DFT results

Compound, Symmetry, Case, Functional, Remark, net magnetic moment μ [μB/atom], measured
Fe1 Ru1, Fd-3m, -, optB88-vdW, not the ground state, 0.9, -
As1 Fe1 Li1, P4/nmm, "(100)-oriented surface, 7.6 Å slab", PBE, -, 0.5, -
fct CoPt, -, "(110)-oriented surface, 7.5 Å slab", PBEsol, -, 1.2, -
Sr2HfRuO6, I4/m, -, PBE, -, 0.2, -
V4GaS8, F-43m, "(001) surface, 14.6 Å film", r2SCAN, -, 0.4, -
Cs2 F6 Hg1 Mn1, Fm-3m, -, r2SCAN, -, 0.3, -
Ag3 Co3 Sn2, Pmm2, -, PBE, -, 0.5, -
Mn1 Se1, P6_3/mmc, "(10-10)-oriented surface, 9.8 Å slab", LDA, not the ground state, 1.9, -
Ag1 Co1 Cu3, Imm2, "(010)-oriented surface, 3.6 Å slab", PBEsol, -, 0.4, -
Ni1 Pd3, C2/c, "(001)-oriented surface, 6.6 Å slab", PBEsol, -, 0.5, -
Al1 Bi1 V1, P3_112, -, PBE, -, 0.2, -
Co2 La1 Ni2 Zn1, Ama2, -, PBEsol, -, 0.4, -
CoAl3, R-3m, "(11-20) surface, 8.4 Å film", PBEsol, -, 0.2, -
CoPd, C2/m, -, r2SCAN, -, 1.2, "CoPd (Fm-3m): saturation moment per atom = 1.16 μB (extrapolated to 0 K and infinite field, magnetic induction)"
Co1 Fe1, Cmmm, "(100)-oriented surface, 5.6 Å slab", WC, -, 2.3, -
Co2 Rh1, -, "(001) slab, thickness ≈ 12 Å, indexed as {110} in the underlying cubic cell", PBEsol, -, 1.3, -
Fe1 Ni6, C2/m, "(100)-oriented surface, 12.4 Å slab", PBE, -, 0.9, -
beta-Co, -, "(001)-oriented surface, 6.9 Å slab", PBEsol, -, 1.7, -
L12 PtFe3, Pm-3m, "(111)-oriented surface, 6.5 Å slab", LDA, -, 2.2, -
C1 S1 Tl2 V1, P-6m2, -, LDA, doubtful, 0.0, -
Fe1 Ni1, -, "(110) slab, thickness ≈ 9 Å, indexed as {100} in the underlying cubic cell", PBE, -, 1.7, -
hcp Ni, P63/mmc, "(0001) surface, 11.9 Å film", WC, -, 0.6, -
Au4 V1, I4/m, -, PBEsol, -, 0.4, saturation moment per atom = 0.2013 μB (pulsed-field magnetization)
Co2 Ni2 Rh1, Immm, -, LDA, -, 1.0, -